Computed values

DFT (PBEsol) gives PdAuBi8 in C222, #21 (-3% equibiaxial strain in (100), other strain components zero) a density of states within about 0.2 eV of the Fermi level of 0.567 states/eV per atom, an energy relative to the unstrained cell of 23.68 meV/atom and a mean in-plane stress, positive in tension of -4.824 GPa. DFT (PBE) gives PbSiC2 in R3m, #160 (under biaxial strain of -1% in the (0001) plane) a volume of 14.1 Å³ per atom. PBE0 predicts that NiAs-type MnSe (+2% equibiaxial strain in (0001), other strain components zero) has a magnetic moment of 0.00 μB per atom. HSE06@PBE predicts that InGa2P3 in P3m1, #156 (under biaxial strain of -3.6% in the (11-20) plane) has a calculated smallest direct gap of 1.550 eV. DFT (r2SCAN) gives Sc4InN5 in R-3m, #166 a volume of 11.6 Å³ per atom. DFT (PBEsol) predicts that GaAl2N3 in P3m1 (+2% biaxial strain in the (11-20) plane) (remark: without LO-TO splitting) has a highest zone-center phonon of 740 cm⁻¹. r2SCAN+SOC predicts that VRuSb in F-43m (on the lattice of NbRuSb) has a longitudinal speed of sound in a polycrystal of 4.807 km/s, a transverse speed of sound in a polycrystal of 2.374 km/s and an elastic Debye temperature of 294.8 K. Experiment gives FeB (Pnma) a net moment of 0.55 μB/atom (from magnetic isotherms, on a polycrystal). DFT (r2SCAN) gives B27 FeB a magnetic moment of 0.92 μB per atom. DFT (PBEsol) predicts that spinel ZnIn2O4 in Fd-3m has a lattice constant a of 8.934 Å, a density of 6.689 g/cm³, a mean distance to the nearest neighbour of 2.068 Å, a shortest distance from O to its first shell of neighbours of 2.022 Å and a longest distance from O to its first shell of neighbours of 2.184 Å. DFT (PBEsol) predicts that Ba2PbTiO6 in Pmm2, #25 (-2.4% axial strain in the [100] direction) has an energy relative to the unstrained cell of 5.338 meV/atom and a uniaxial stress, positive in tension of -4.393 GPa. DFT (PBE) predicts that Sc2PtZn in Fm-3m, #225 has a volume of 18.3 Å³ per atom. DFT (PBE) predicts that AuPbO2 in P63/mmc (-0.8% uniaxial strain along [0001]) has a lattice constant a of 3.774 Å, a lattice constant c of 12.34 Å, a density of 9.518 g/cm³, a mean distance to the nearest neighbour of 2.104 Å, a shortest distance from O to its first shell of neighbours of 1.992 Å and a longest distance from O to its first shell of neighbours of 1.992 Å. DFT (PBE) gives DyFe4Ni5Au2 in P4/mbm, #127 a lattice constant a of 8.145 Å and a lattice constant c of 4.939 Å. DFT (PBE) predicts that InAlB2N4 in Pm (remark: doubtful) has a hole mass (harmonic mean over directions) of 0.530 m_e. DFT (PBEsol) gives VSe in Cmcm, #63 (under biaxial strain of +3% in the (001) plane) a longest distance from Se to its first shell of neighbours of 2.594 Å and a strain normal to the (001) plane of -3.400 %. rSCAN predicts that Mo3Si5C8 in P3m1, #156 (+1.5% equibiaxial strain in (0001), other strain components zero) has a density of states within about 0.4 eV of the Fermi level of 0.393 states/eV per atom. rigid-ion Morse (force field) predicts that ZnSnO3 in R3c, #161 (under biaxial strain of +1% in the (0001) plane) has a volume of 11.2 Å³ per atom. DFT (PBE) gives a 2D slab of HfSTe (+0.75% in-plane biaxial strain) (remark: doubtful) an electron affinity of 5.21 eV. DFT (r2SCAN) gives AgCu3O2 in Cmce, #64 (under biaxial strain of -2% in the (001) plane) a lattice constant a of 5.667 Å, a lattice constant b of 6.705 Å, a lattice constant c of 8.926 Å, a density of 6.473 g/cm³, a mean distance to the nearest neighbour of 1.882 Å and a shortest distance from O to its first shell of neighbours of 1.821 Å. HSE06@PBE predicts that PbZrO3 in P4mm, #99 (under biaxial strain of +0.75% in the (001) plane) has a calculated smallest direct gap of 3.610 eV. DFT (PBEsol) gives a sheet of Ge2SSe a lowest optical phonon at the zone centre (negative if imaginary) of 74.96 cm⁻¹. DFT (PBEsol) predicts that SrCdO2 in P4/mmm has a volume of 14.9 Å³ per atom. PBEsol+D3 predicts that Cd5S2Se2Te in I-4m2, #119 has an electron effective mass of 0.08 electron masses. PET-MAD-S 1.6 (machine-learned potential) gives CaHg5 in F-43m (remark: without LO-TO splitting) a highest zone-center phonon of 125 cm⁻¹. DFT (PBE) gives a 2D slab of MoSTe (+2% uniaxial strain along the shortest lattice vector) (remark: doubtful) a hole mass (harmonic mean over directions) of 3.324 m_e. DFT (PBE) predicts that HfSiC2 in P63mc, #186 has a volume of 13.3 Å³ per atom. DFT (PBE) gives MoSi3C4 in P3m1, #156 a density of states within about 0.2 eV of the Fermi level of 0.174 states/eV per atom. DFT (PBE) gives W2MoO9 in Cmmm, #65 (pressure: 10 GPa) (remark: doubtful) an electron effective mass of 0.23 electron masses. DFT (PBEsol) gives MoNbN2 in P4/mmm, #123 an elastic constant C13 of 162.3 GPa, an elastic constant C33 of 710.6 GPa, an elastic constant C44 of 39.28 GPa and a Poisson's ratio (Hill average) of 0.370. DFT (PBE) predicts that K2TaNbO6 in Pm has a volume of 13.3 Å³ per atom. EAM (force field) gives purple plague (AuAl2) in Fm-3m (+0.5% uniaxial strain along [111]) a lowest optical phonon at the zone centre (negative if imaginary) of 166.9 cm⁻¹. DFT (LDA) predicts that SnZnTe2 in P4/mmm, #123 (remark: without LO-TO splitting) has a highest zone-center phonon of 111 cm⁻¹.